First-principles data

CoCu₂Ni [R3̄m] by DFT-LDA → density of states N(E) averaged over approximately EF ± 0.2 eV 1.031 states/eV per atom, mean Fermi velocity ⟨vF⟩ 2.854 10⁵ m/s, DOS spin polarization near EF -51.28 %, largest atomic spin magnetic moment 1.445 μB
hcp copper, under biaxial strain of -0.8% in the (0001) plane by GFN1-xTB (tight binding) → volume 13.9 Å3/atom; vs experiment: unstrained Cu (Fm-3m): volume = 11.81 Å³/atom (diffraction)
CdIn₂O₆Sn [P6̄m2] by r²SCAN → density of states N(E) averaged over approximately EF ± 0.2 eV 0.097 states/eV per atom
Al₂NiPt [P2₁], under biaxial strain of -0.8% in the (010) plane by MACE-MPA-0 (machine-learned potential) → total energy per atom referenced to zero strain 1.572 meV/atom, mean in-plane stress (negative in compression) -2.340 GPa